C6H12CaO12S2 (P-1): calculated and measured properties

### Volume
| source | value | notes |
|---|---|---|
| expt. | 10.56 Å³/atom | 295 K, diffraction |
| r2SCAN+rVV10 | 10.31 Å³/atom | calculated |